DFT results

monoclinic NNi2Zr6 (C2/m, monoclinic) by r²SCAN -> density ρ 6.96 g/cm^3, energy above the lowest-energy combination of other phases 11 meV per atom, atomisation energy per atom 6.03 eV/atom, DOS at E_F 0.72 per eV per atom
rhombohedral aluminum carbide by r2SCANh -> computed energy band gap 2.26 eV [lab value: band gap = 2.3 eV (single crystal, optical absorption)]
orthorhombic K2NaSb (Cmcm, orthorhombic) by r2SCAN+rVV10 -> bulk modulus B_0 14 GPa
monoclinic C2TaZr2(10-1) (C2/c, monoclinic) by r²SCAN -> electron work function 3.51 eV
hexagonal Ba4F6O (P63mc, hexagonal) by HSE -> magnetization M 0.00 Bohr magnetons per atom
AgCu2PSe4 (I-42m) by HSE -> computed smallest direct band-gap energy E_g,dir 1.25 eV
monoclinic CdHgO2(010) (C2/m, monoclinic) by r2SCAN+rVV10 -> γ_surf 0.97 J/m2
tetragonal ammonium tetrafluoroaluminate (P42/mbc, tetragonal) by HSE -> computed energy band gap 9.45 eV
Co2MnSn (F-43m), (210) surface by r²SCAN -> γ_surf 1.12 J/m2
cubic BPb2Rh6 (Fm-3m, cubic) by r²SCAN -> magnetization M 0.00 Bohr magnetons per atom
bcc iron by r²SCAN -> bulk modulus B_0 177 GPa [lab value: bulk modulus = 160 GPa (bcc)]
CaCu3Sn4O12 (Im-3) by r2SCAN+U -> average volume per atom 11.3 Å³/atom
orthorhombic CuMnO4V (Cmcm, orthorhombic) by G0W0 from HSE06 -> smallest direct QP gap between same-spin bands from one-shot GW on HSE06 2.58 eV, spin splitting of the conduction band edge (HSE06+G0W0) 0.00 eV, E_g (G0W0/HSE06) 2.45 eV, splitting between majority- and minority-spin valence band edges in HSE06-based G0W0 0.00 eV
trigonal AlNi3O6 (P-3m1, trigonal) by r²SCAN -> ΔH_f -1.58 eV/atom
Na2InCl5 (Cmcm) by r2SCAN+rVV10 -> average volume per atom 27.7 Å³/atom
Ti2NbZn (P4/mmm), (103) surface by r²SCAN -> γ_surf 1.97 J/m2